Simulation summary

We ran PBEsol on B2 CdSr and found that its atomic volume is 31 A^3/atom. When it is measured, the volume is 32.07 Å³/atom (diffraction).

When the (100) AlIn₂Sb₃ surface (I-4m2, no. 119) (9.1 Å thin film) is calculated with PBEsol, the surface formation energy is 0.5 J m-2.

When a B substitutional on C (site 4 of 5) in CSi (P3m1, no. 156) (1/20 substitution) is calculated with r2SCAN, the cell parameter a is 3.085 angstrom, the length of lattice vector c is 12.67 angstrom, the mean dopant–neighbour distance over the 4 closest atoms is 1.944 angstrom and the change in average atomic volume is 1.132 %.

We ran PBE on CNNbZr (P4/mmm, no. 123) (biaxially strained by +3.6% in the ordered crystal's own (001) plane) and found that its density of states within about 0.4 eV of the Fermi energy is 0.380 states/eV per atom.

When a Cl substitutional on N (next to 4 Hf and 2 Ti) in ordered Hf₀.₅Ti₀.₅N (P4/mmm, no. 123) (+2% biaxial strain in the (001) plane, 1/16 doping) is calculated with PBEsol, the substitutional energy is 4.7 eV.

When a 2D form of MoS₂Se₂W (Pm, no. 6) (2L) is calculated with LDA (remark: doubtful), the IP is 6.0 eV.

When a slab model of the (10-10) surface of AlN (with a thickness of about 14 Å) is calculated with PBE+D3, the electron affinity χ is 3.0 eV.

When a Br substitutional on S (site 2 of 2) in ordered CdS₀.₇₅Se₀.₂₅ (R-3m, no. 166) (1/12 substitution) is calculated with PBE (remark: doubtful: it includes the strain energy of another functional's geometry), the substitutional energy is -0.3 eV.

We ran LDA on a neutral native Al interstitial in Al₃B₂GaN₆ (Cm, no. 8) (36-atom supercell) (remark: doubtful: the moment doesn't fit the electron count, so bands are partly filled on this k-mesh) and found that its calculated largest E_g near the Fermi energy is 1.199 eV and its calculated electronic gap between occupied and empty levels is 0.000 eV.

When AlGa3P4 (P-43m) is calculated with GW (G0W0 from PBEsol), the calculated band gap E_g is 2.1 eV.

When the (110) Si surface (C2/m, no. 12) (10.2 Å thick hydrogen-passivated film) is calculated with HSE06@PBE, the calculated band gap E_g is 2.0 eV. As measured, bulk Si (α) has a band gap of 1.1 eV.

We ran r2SCAN+D3(BJ) on Nb substituting for W in WMoSe2Te2 (P3m1) (1 in 4) and found that its cell parameter a is 3.443 angstrom, its length of lattice vector c is 13.45 angstrom, its mean dopant–neighbour distance over the 6 closest atoms is 2.662 angstrom and its change in average atomic volume is 0.430 %.

When Pb substituting for Cu (site 1 of 2) in kesterite Cu2ZnSnSe4 (I-4) (1 in 8) is calculated with PBE, the cell parameter a is 5.875 angstrom, the length of lattice vector c is 11.68 angstrom, the mean dopant–neighbour distance over the 4 closest atoms is 2.903 angstrom and the change in average atomic volume is 4.938 %.

We ran PBEsol on the (0001) PbTi₃ surface (P6₃/mmc, no. 194) (9.5 Å thin film) and found that its E_vac − E_F is 4.3 eV.

We ran r2SCAN on ordered Ta₀.₂₅Nb₀.₇₅N (P-6m2, no. 187) and found that its density of states within about 0.2 eV of the Fermi energy is 0.171 states/eV per atom.

We ran HSE06@PBE on SnSi2 (I-4m2) and found that its calculated band gap E_g is 0.8 eV.

When the (111) surface of L12 Ni3Fe (Pm-3m) (10.2 Å film) is calculated with PBE, the avg. NN distance r_NN is 2.467 angstrom, the height difference between the highest and lowest nuclei in the film is 8.118 angstrom and the shortest interatomic contact is 2.439 angstrom.

We ran LDA on AsO₃Rb (Pm-3m, no. 221) and found that its Poisson's ratio from the Hill-averaged bulk and shear moduli is 0.145, its aggregate compressional wave velocity V_P is 6.968 km s⁻¹, its transverse sound velocity v_t of the polycrystalline aggregate is 4.488 km s⁻¹ and its elastic-constant Debye temperature T_D is 650.0 K.

We ran PBEsol on Pd6InPb (P4/mmm) (remark: doubtful) and found that its density of states within about 0.4 eV of the Fermi energy is 0.522 states/eV per atom.

When the (001) ordered Hf₀.₅Zr₀.₅N surface (I4₁/amd, no. 141) (6.8 Å thin film) is calculated with PBE (remark: doubtful: it includes the strain energy of another functional's geometry), the surface formation energy is 1.4 J m-2.

We ran LDA on the (0001) AuMg₃ surface (P6₃/mmc, no. 194) (12.9 Å thin film) and found that its density of states within about 0.2 eV of the Fermi energy is 0.317 states/eV per atom.

We ran PBE+D3(BJ) on ordered Sb₂S₁.₅Se₁.₅ (P2₁/m, no. 11) and found that its G_VRH is 16.96 GPa, its E_VRH is 43.31 GPa and its Poisson's ratio from the Hill-averaged bulk and shear moduli is 0.277.

We ran MACE-MPA-0 (machine-learned potential) on a neutral Ag vacancy in AgCuIn₄ (I422, no. 97) (24-atom supercell, referenced to the pure elements) and found that its energy of formation is 0.2 eV.

When AsCe₂N (R-3m, no. 166) is calculated with r2SCAN, the atomic volume is 21 A^3/atom.